Calculated properties

crystal, space group, case, theory, remark, result, observed
Y2ZrInC, No. 123, -, DFT (PBEsol), -, electronic DOS in a window of about ±0.4 eV centered on the Fermi energy 0.442 states/eV per atom, -
InCoTiS3, No. 11, "neutral In-on-Co antisite (In_{Co}), simulation box of 36 atoms", hybrid DFT (HSE06), "doubtful: the average over energy may be far from the value at the Fermi level itself, and can even change the other way", electronic DOS in a window of about ±0.4 eV centered on the Fermi energy 0.049 states/eV per atom; spin polarization ratio near the Fermi energy -77.74 %, -
InGa3N2Sb2, No. 160, "neutral missing Ga atom (v_{Ga}) (next to 4 Sb), simulation box of 32 atoms", r2SCAN+D3(BJ)-ATM+SOC, -, electronic DOS in a window of about ±0.4 eV centered on the Fermi energy 0.179 states/eV per atom, -
Au4In10Bi, No. 2, "neutral missing Au atom (v_{Au}) (site 1 of 2), simulation box of 30 atoms", HISS, -, electronic DOS in a window of about ±0.4 eV centered on the Fermi energy 0.331 states/eV per atom, -
Sr2TaNb4CO8, No. 5, large pair separation, MS-PBEl, -, electronic DOS in a window of about ±0.4 eV centered on the Fermi energy 0.184 states/eV per atom, -
BaLaAu2Zn2, No. 164, "Ga incorporated on the Zn sublattice (Ga_{Zn}), dopant: Ga, 25%", TM, -, electronic DOS in a window of about ±0.4 eV centered on the Fermi energy 0.764 states/eV per atom, -
Co, Fm-3m, -, LDA (VWN), -, electronic DOS in a window of about ±0.4 eV centered on the Fermi energy 1.223 states/eV per atom; spin polarization ratio near the Fermi energy -59.43 %; maximum atom-resolved spin moment 1.654 μB, "Co (cubic close-packed (fcc), nanocrystalline, Fm-3m): ordered moment 1.8 μB (film, 21.6 nm, for Co, 300 K, SQUID magnetometry)"
CuZn8, I4/mmm, "Mg substituting for Zn (next to 2 Cu and 10 Zn), 1 in 24", DFT (PBEsol), -, electronic DOS in a window of about ±0.4 eV centered on the Fermi energy 0.310 states/eV per atom, -
Hf2TaS4Se2, No. 2, "Sb incorporated on the Se sublattice (Sb_{Se}), substituted fraction x = 1/8", r2SCAN+D3(BJ), -, electronic DOS in a window of about ±0.4 eV centered on the Fermi energy 0.255 states/eV per atom, -
hafnium indium carbide MAX phase, -, -, DFT (r2SCAN), -, electronic DOS in a window of about ±0.4 eV centered on the Fermi energy 0.257 states/eV per atom, -
Co2AgCu2, P3m1, -, AM05, -, electronic DOS in a window of about ±0.4 eV centered on the Fermi energy 0.750 states/eV per atom; spin polarization ratio near the Fermi energy -52.11 %; maximum atom-resolved spin moment 1.621 μB, -
B2 nickel monoaluminide, No. 221, "Ru incorporated on the Ni sublattice (Ru_{Ni}), substituted fraction x = 1/16", v2-sregTM, -, electronic DOS in a window of about ±0.4 eV centered on the Fermi energy 0.460 states/eV per atom, -
Ca2Ni4ZnP3, No. 115, -, HISS, -, electronic DOS in a window of about ±0.4 eV centered on the Fermi energy 0.325 states/eV per atom, -
Nb3MoS7Se, No. 160, -, DFT-LDA, -, electronic DOS in a window of about ±0.4 eV centered on the Fermi energy 0.563 states/eV per atom, -
HfSi2, C2/c, -, HISS, -, electronic DOS in a window of about ±0.4 eV centered on the Fermi energy 0.200 states/eV per atom, -
HfW3N2, No. 99, "F incorporated on the N sublattice (F_{N}) (next to 4 Hf and 2 W), substituted fraction x = 1/8", hybrid DFT (HSE06), -, electronic DOS in a window of about ±0.4 eV centered on the Fermi energy 0.300 states/eV per atom, -
TaCr2S6, No. 162, -, HSE06+D3(BJ), -, electronic DOS in a window of about ±0.4 eV centered on the Fermi energy 0.251 states/eV per atom; spin polarization ratio near the Fermi energy 57.80 %; maximum atom-resolved spin moment 2.955 μB, -
SnGe3, No. 2, -, DFT (PBEsol), -, electronic DOS in a window of about ±0.4 eV centered on the Fermi energy 0.091 states/eV per atom, -
Sn12GaGe17C6, No. 8, -, hybrid DFT (HSE06), -, electronic DOS in a window of about ±0.4 eV centered on the Fermi energy 0.068 states/eV per atom, -
HfTi4N4, No. 87, "neutral Ti-on-Hf antisite (Ti_{Hf}), simulation box of 36 atoms", HISS, -, electronic DOS in a window of about ±0.4 eV centered on the Fermi energy 0.359 states/eV per atom, -
ScCrO4, I41/amd, -, DFT (PBEsol), -, electronic DOS in a window of about ±0.4 eV centered on the Fermi energy 0.405 states/eV per atom; spin polarization ratio near the Fermi energy 89.46 %; maximum atom-resolved spin moment 0.764 μB, -
Cr, Pm-3n, -, DFT (PBEsol), -, electronic DOS in a window of about ±0.4 eV centered on the Fermi energy 0.824 states/eV per atom, -
EuCrO3, Pnma, -, DFT (r2SCAN), not the ground state, electronic DOS in a window of about ±0.4 eV centered on the Fermi energy 0.630 states/eV per atom; spin polarization ratio near the Fermi energy 100 %; maximum atom-resolved spin moment 6.247 μB, -
Au3SnSb2, No. 139, "neutral Sb-on-Au antisite (Sb_{Au}) (next to 5 Sb and 1 Sn), simulation box of 30 atoms", DFT-LDA, -, electronic DOS in a window of about ±0.4 eV centered on the Fermi energy 0.433 states/eV per atom, -
Y2Pt4Ga3Si, P-4m2, -, hybrid DFT (HSE06), -, electronic DOS in a window of about ±0.4 eV centered on the Fermi energy 0.316 states/eV per atom, -
La3Fe2Cu2Si4, No. 71, "neutral Cu-on-La antisite (Cu_{La}) (15-fold site), simulation box of 33 atoms", hybrid DFT (HSE06), -, electronic DOS in a window of about ±0.4 eV centered on the Fermi energy 0.413 states/eV per atom, -
theta-TaN, P-6m2, "H substituting for N, 25% H", hybrid DFT (HSE06), -, electronic DOS in a window of about ±0.4 eV centered on the Fermi energy 0.242 states/eV per atom, -
Fe3GaSi2, No. 191, -, HISS, -, electronic DOS in a window of about ±0.4 eV centered on the Fermi energy 0.199 states/eV per atom; spin polarization ratio near the Fermi energy -20.44 %; maximum atom-resolved spin moment 2.465 μB, -
Mn2Fe2Ni3, No. 160, "Re incorporated on the Mn sublattice (Re_{Mn}) (next to 6 Mn and 6 Ni), dopant: Re, 12.5%", DFT (PBEsol), doubtful, electronic DOS in a window of about ±0.4 eV centered on the Fermi energy 1.389 states/eV per atom; spin polarization ratio near the Fermi energy -3.82 %; total spin magnetic moment of the cell 16.56 μB; maximum atom-resolved spin moment 2.104 μB, -
Ti2Cu2Al11Ga, C2/m, middle pair, DFT (PBEsol), -, electronic DOS in a window of about ±0.4 eV centered on the Fermi energy 0.365 states/eV per atom, -
Ca2Pt3InGa4, C222, -, hybrid DFT (HSE06), -, electronic DOS in a window of about ±0.4 eV centered on the Fermi energy 0.375 states/eV per atom, -
Ba2Pd6SiP, No. 166, "neutral missing Pd atom (v_{Pd}), simulation box of 30 atoms", DFT (r2SCAN), -, electronic DOS in a window of about ±0.4 eV centered on the Fermi energy 0.350 states/eV per atom, -